Calculated properties

monoclinic SnCdCu₂Se₃S [Cm, monoclinic] / DFT-r2SCAN / K0: 63 GPa
epsilon-FeSi-type NiSi / DFT-r2SCAN / K0: 204 GPa [measured: bulk modulus 161 GPa (powder, diamond anvil cell XRD at room temperature)]
orthorhombic Pd₂Co [Immm, orthorhombic] / DFT-r2SCAN / K0: 174 GPa
cubic Cu₃CaO₄ [Pm3̄n, cubic] / r2SCAN+U / K0: 166 GPa
InSiS3 [R-3] / r2SCAN+rVV10 / K0: 37 GPa
AgCuAl2Se4 [I-42m] / DFT-r2SCAN / K0: 66 GPa
orthorhombic CuMg₂ [Fddd, orthorhombic] / DFT-r2SCAN / K0: 62 GPa
cubic BaB₆ [Pm3̄m, cubic] / r2SCAN+rVV10 / K0: 152 GPa
MoCuO₄-III / DFT-r2SCAN / K0: 105 GPa [measured: bulk modulus 67 GPa (α, second-order Birch-Murnaghan fit, B' fixed at 4, high-pressure powder XRD)]
Cu3Mn3Te8 [R-3m] / DFT-r2SCAN / K0: 56 GPa
monoclinic Mn₃MoB₄ [Pm, monoclinic] / DFT-r2SCAN / K0: 242 GPa
monoclinic Ti₃ON [Pm, monoclinic] / DFT-r2SCAN / K0: 175 GPa